Calculated properties

| crystal | space group | experiment | theory | mean atomic volume [Å³ per atom] |
|---|---|---|---|---|
| HfTiH3 | R3m | - | r²SCAN | 9.3 |
| SnClF | P21/m | SnClF (Pnma): volume 22.59 Å³/atom (diffraction) | r2SCAN+rVV10 | 22.6 |
| ordered W0.5Mo0.5O3 | No. 7 | - | r2SCAN+rVV10 | 12.7 |
| CrSeI | No. 216 | - | r²SCAN | 27.8 |
| K2(BF4)F | No. 14 | - | r2SCAN+rVV10 | 14.2 |
| Ac3O4Br | No. 8 | - | r²SCAN | 22.0 |
| copper niobium sulfide (Cu3NbS4) | No. 121 | Cu3NbS4 (P-43m): volume 20.80 Å³/atom (294 K, diffraction) | r²SCAN | 18.7 |
| GeTe | Pnma | GeTe (Fm-3m): volume 27.16 Å³/atom (diffraction) | r2SCAN+rVV10 | 28.4 |
| Ag2CO3 | P21/m | volume 12.57 Å³/atom (diffraction) | r2SCAN+D4 | 12.2 |
| NaRaF3 | No. 127 | - | r2SCAN+rVV10 | 15.6 |
| Cs2NaPS4 | C2 | - | r2SCAN+rVV10 | 31.8 |
| Rb2PtCl4F2 | No. 139 | - | r2SCAN+rVV10 | 24.0 |